NaTlS (P3m1, #156); DFT-PBEsol; bulk modulus 18 GPa
Bi2AsSeS (C2/m); TM; formation energy referenced to the C2/m phases of Bi2AsS2 and Bi2AsSe2 0.548 meV per atom
In2AlNAs2 (Cm, #8); DFT-PBEsol; formation energy -0.23 eV/atom
rock-salt aluminium nitride, -2.4% biaxial strain parallel to (001); DFT-r2SCAN (remark: without LO-TO splitting); highest optical phonon frequency at Γ 567 1/cm; vs lab value: AlN (F-43m): highest zone-centre phonon 646 cm⁻¹ (film, infrared spectroscopic ellipsometry)
CaAlGeH (P3m1, #156); PBE0; calculated band-gap energy 1.73 eV
RhPd5 (P4/mmm), -1% biaxial strain in the (100) plane; DFT-HSE06; calculated band-gap energy 0.00 eV
Cd4Bi2O (I4/mmm, #139); DFT-HSE06; lowest zone-centre optic mode frequency (negative when imaginary) -41.22 1/cm
BaCa2Y (P4/mmm); MACE-MPA-0 (machine-learned potential) (remark: doubtful: it relaxed to a cell whose proportions differ from the given one's by over 8%); mean atomic volume 43.2 Å³ per atom
LaZn2GaGe (Imm2, #44); v2-sregTM; electronic density of states near the Fermi level (within about 0.2 eV) 0.279 states/eV per atom
TiPt2Se6 (P-3m1), at 2 GPa; rVV10 (remark: without LO-TO splitting); highest optical phonon frequency at Γ 273 1/cm
CaLuZn (I4mm), on the lattice of CaLaZn; DFT-HSE06; electronic density of states near the Fermi level (within about 0.2 eV) 0.692 states/eV per atom; ⟨vF⟩ 4.592 10⁵ m/s
PbCdBr2I2 (C2/m, #12); r2SCAN+D3(BJ); mean atomic volume 36.1 Å³ per atom
stannite copper magnesium tin sulfide; DFT-r2SCAN; density ρ 4.012 g/cm3; average nearest-neighbor distance 2.343 Å; lattice parameter along the a axis 5.523 Å; lattice parameter c 10.81 Å; mean distance d_avg of the 4 nearest atoms from the Mg site 2.453 Å
Sr2Pb (Fm-3m); DFT-PBEsol; me* 0.10 mₑ
Li2Ga (Cmcm, #63), +1% axial strain in the [010] direction; DFT-r2SCAN; electronic density of states near the Fermi level (within about 0.2 eV) 0.216 states/eV per atom; total energy per atom referenced to zero strain 0.293 meV per atom; σ (uniaxial, tension positive) 0.498 GPa
TaMoNiAl (F-43m); PET-OMat-S (machine-learned potential); aggregate compressional wave velocity VP 5.235 km/s; transverse sound velocity vt of the polycrystalline aggregate 2.626 km/s; Debye temperature derived from elastic moduli 356.3 K
Hf2Nb2N3 (Imm2), on the lattice of Hf2W2N3; DFT-r2SCAN; electronic density of states near the Fermi level (within about 0.2 eV) 0.363 states/eV per atom
MgCdGe2P3As (P1), +1.5% uniaxial strain along [010]; B1WC; calculated band-gap energy 1.84 eV
Rb4OCl2 (I4/mmm, #139); DFT-PBEsol; G_Hill 7.77 GPa; Hill-averaged Young's modulus 20.08 GPa; elastic stiffness coefficient c11 36.03 GPa; elastic stiffness coefficient c12 3.26 GPa; elastic stiffness coefficient c13 8.11 GPa
KNaSbH (P3m1, #156); r2SCAN+D3(BJ)-ATM; lowest zone-centre optic mode frequency (negative when imaginary) 57.75 1/cm; average electronic part of the relative permittivity 5.129; n_avg (long-wavelength limit, mean over directions) 2.265
TiV2Ru (F-43m), at 3 GPa; DFT-r2SCAN; calculated band-gap energy 0.00 eV
MgLaCu2Ge2 (P-3m1, #164), cell parameters taken from MgLaPd2Ge2; vdW-DF-cx; electronic density of states near the Fermi level (within about 0.2 eV) 0.399 states/eV per atom
CaMgZn2Al (I-4m2), +1.5% biaxial strain in the (001) plane; DFT-r2SCAN; electronic density of states near the Fermi level (within about 0.2 eV) 0.458 states/eV per atom; mean in-plane normal stress in the tension-positive convention 1.154 GPa
BSiSbN4 (R3, #146); DFT-PBEsol; mean atomic volume 14.7 Å³ per atom
CsPbTlCl6 (P312, #149), -1% biaxial strain parallel to (11-20); DFT-r2SCAN; average electronic part of the relative permittivity 2.861; n_avg (long-wavelength limit, mean over directions) 1.691
TiNb2AlC3 (R3m, #160); DFT-PBEsol (remark: without LO-TO splitting); highest optical phonon frequency at Γ 685 1/cm
K6Hg3O (C2/m, #12), external pressure of 3 GPa; DFT-HSE06 (remark: doubtful: it relaxed to a cell whose proportions differ from the given one's by over 8%); calculated band-gap energy 0.00 eV
Zr2ReRh (P4/mmm), on the lattice of Zr2FeRh; DFT-HSE06 (remark: without LO-TO splitting); highest optical phonon frequency at Γ 274 1/cm
ZrRu2In (Cmmm); N12; electronic density of states near the Fermi level (within about 0.4 eV) 0.711 states/eV per atom
ZrSi3CGe3 (R3m, #160); r2SCAN-L (remark: doubtful: it includes the strain energy of another functional's geometry); formation energy -0.01 eV/atom
EuMg2Au (Cmcm, #63); PBEsol+U; electronic density of states near the Fermi level (within about 0.4 eV) 0.529 states/eV per atom; spin polarization near the Fermi level 5.18 %; maximum site-projected spin moment 6.762 μB
Al5P2As2Bi (R3m, #160), -1% biaxial strain parallel to (0001); GFN1-xTB (tight binding); total energy per atom referenced to zero strain 1.729 meV per atom; mean in-plane normal stress in the tension-positive convention -1.080 GPa